First-principles data

DFT-r2SCAN gives 4H-SiC (under uniaxial strain of +3% in the [0001] direction) a calculated minimum direct energy gap of 3.650 eV. When unstrained SiC (cubic, F-43m) is measured, the smallest direct gap is 6.0 eV (300 K). DFT-HSE06 predicts that Br3 Cs2 I3 Sn1 in #42 (biaxial ε∥ = +0.75%, (001) plane) has a calculated Eg of 1.42 eV. Experimentally, unstrained Br3 Cs2 I3 Sn1 (cubic, Fm-3m) has a band gap of 1.43 eV. PET-MAD-S 1.6 (machine-learned potential) predicts that Hf1 N4 Nb2 Ti1 in #25 (remark: without LO-TO splitting) has a highest Γ-point phonon frequency of 572 cm^-1. PBE+D3(BJ) predicts that In1 Te4 V1 in #10 (biaxial ε∥ = +2.25%, (001) plane) has a mean density of states in a window of roughly ±0.2 eV centred on EF of 0.756 states/eV per atom, a spin polarization near the Fermi level of 19.66 %, a largest atomic spin magnetic moment of 0.999 μ_B, an E_strain of 4.307 meV/atom and a mean biaxial stress (tension positive) of 1.173 GPa. SevenNet-l3i5 (machine-learned potential) gives Ni1 Pd2 Si6 in #71 a lowest zone-centre optic mode frequency (negative when imaginary) of 65.45 cm^-1. LDA (VWN) predicts that Ag1 Cu1 Ti1 W1 in #99 has a mean density of states in a window of roughly ±0.2 eV centred on EF of 0.994 states/eV per atom and an average vF of 2.655 10⁵ m/s. GW (G0W0 from PBE) predicts that F1 Sc1 Se3 Zn2 in #187 has a calculated Eg of 1.94 eV. MACE-MPA-0 (machine-learned potential) gives C2 Ta1 W1 in #166 (under uniaxial strain of +1.2% in the [11̄00] direction) an E_strain of 1.546 meV/atom and a uniaxial tensile stress (negative in compression) of 3.816 GPa. optB88-vdW gives Ga1 In4 N6 Sc1 in #8 (with the lattice vectors of In₄GaAlN₆) an electron effective mass of 0.17 m_e. DFT-PBEsol predicts that Fe1 Pd1 Pt2 in #47 (+0.75% [010]/[100] shear strain) has a mean density of states in a window of roughly ±0.4 eV centred on EF of 1.006 states/eV per atom, a largest atomic spin magnetic moment of 3.223 μ_B, an E_strain of 0.300 meV/atom and a shear stress σs of 0.905 GPa. GFN1-xTB (tight binding) gives AlB4N4P in R3m (+1.5% biaxial strain in the (0001) plane) an E_strain of 4.928 meV/atom and a mean biaxial stress (tension positive) of 6.614 GPa. PET-OMAD-S (machine-learned potential) predicts that As2 Ga4 In1 N3 in #160 has a Voigt–Reuss–Hill shear modulus of 39.01 GPa, an E_VRH of 103.7 GPa, an elastic constant C11 of 148.2 GPa, an elastic constant C12 of 83.25 GPa, an elastic constant C13 of 59.98 GPa and an elastic constant C33 of 212.8 GPa. DFT-PBE predicts that Ni1 O2 Zn1 in #166 has a D_calc of 6.657 g/cm3, an average nearest-neighbor distance of 2.128 Å, a lattice parameter along the a axis of 3.025 Å, a c-axis length of 14.74 Å and an average distance from the Zn site to its 6 nearest neighbors of 2.149 Å. PBE+D3(BJ) predicts that Mo2 S1 Se7 Sn2 in #156 has a heat of formation of -0.31 eV/atom. DFT-r2SCAN predicts that Al1 Gd2 Mn1 O6 in #148 has a mean density of states in a window of roughly ±0.2 eV centred on EF of 0.357 states/eV per atom, a spin polarization near the Fermi level of 100 % and a largest atomic spin magnetic moment of 6.765 μ_B. GW (G0W0 from PBE) predicts that cubic SrTiO3 in Pm-3m has a calculated minimum direct energy gap of 3.770 eV. In the lab, it shows a smallest direct gap of 3.75 eV (perovskite, ellipsometry).